Computed values

With HSE06 hybrid DFT, we obtain for Cu2CdSiS2Se2 (space group C2) a mean atomic volume of 21.0 A^3/atom.
Calculations on Zn2SnSiAs4 (space group #40) with SevenNet-0 (machine-learned potential) yield a mean atomic volume of 24.5 A^3/atom.
With SG4, we obtain for HgGaSbTe (space group #160) a mean atomic volume of 31.2 A^3/atom.
Calculations on C4H7BrINS2 (space group #9) (at 12 GPa) with PET-OMAD-S+D3(BJ) (machine-learned potential) yield a mean atomic volume of 9.5 A^3/atom. When C4H7BrINS2 (Cc) at ambient pressure is measured, the volume is 14.56 Å³/atom (293 K, diffraction).
Calculations on ZnWO4 (space group #88) with PET-OMat-S (machine-learned potential) yield a mean atomic volume of 11.7 A^3/atom. When ZnWO4 (P2/c) is measured, the volume is 11.07 Å³/atom (293 K, diffraction).
With r2SCAN meta-GGA, we obtain for Au6Sn2Bi3Sb (space group #38) (+1.6% uniaxial strain along [001]) a mean atomic volume of 24.7 A^3/atom.
With DFT (PBEsol), we obtain for Ba2Ir3Pt (space group #8) a mean atomic volume of 20.0 A^3/atom.
Calculations on H2VO3 (space group C2/c) (spins alternating (001) planes) with rev-vdW-DF2 yield a mean atomic volume of 8.3 A^3/atom.
With PET-OMat-S (machine-learned potential), we obtain for GaB4P5 (space group #160) (-1.5% biaxial strain in the (0001) plane) a mean atomic volume of 12.9 A^3/atom.
With r2SCAN meta-GGA, we obtain for Ta2Nb2SiC2 (space group #160) (+2.4% biaxial strain in the (0001) plane) a mean atomic volume of 14.3 A^3/atom.
With AM05, we obtain for tetragonal SrHfO3 a mean atomic volume of 13.6 A^3/atom.
Calculations on LiVSe2 (space group R3m) (-0.75% biaxial strain in the (0001) plane) with HSE06 hybrid DFT yield a mean atomic volume of 16.4 A^3/atom.
With MEAM (force field), we obtain for V11Co (space group #71) (-2.4% uniaxial strain along [001]) a mean atomic volume of 13.4 A^3/atom.
With MACE-MPA-0 (machine-learned potential), we obtain for Nb2Cu3Al (space group #194) a mean atomic volume of 14.3 A^3/atom.
Calculations on Mg7CdSi4 (space group #215) with r2SCAN meta-GGA yield a mean atomic volume of 21.1 A^3/atom.
With DFT-LDA, we obtain for Ni2CuAl5 (space group #44) a mean atomic volume of 12.7 A^3/atom.
Calculations on La4FeCuCo2Ge8 (space group #8) (at 7.5 GPa) with r2SCAN meta-GGA yield a mean atomic volume of 18.2 A^3/atom.
Calculations on In4HgTe3 (space group #13) with DFT (PBEsol) yield a mean atomic volume of 28.9 A^3/atom.
With PET-OMat-S (machine-learned potential), we obtain for KIn2TiCl6 (space group #146) a mean atomic volume of 31.4 A^3/atom.
With DFT-LDA, we obtain for COS (space group #160) (+2% biaxial strain in the (10-10) plane) a mean atomic volume of 18.3 A^3/atom.
Calculations on Sc4Pd3In (space group #166) with r2SCAN meta-GGA yield a mean atomic volume of 19.0 A^3/atom.
Calculations on VRe2 (space group #227) with WC yield a mean atomic volume of 15.4 A^3/atom.
With HSE06 hybrid DFT, we obtain for RuW3Ni2Ag2Al8 (space group #69) a mean atomic volume of 14.4 A^3/atom.
Calculations on SrZnC2O6 (space group #148) with HSE06 hybrid DFT yield a mean atomic volume of 11.7 A^3/atom.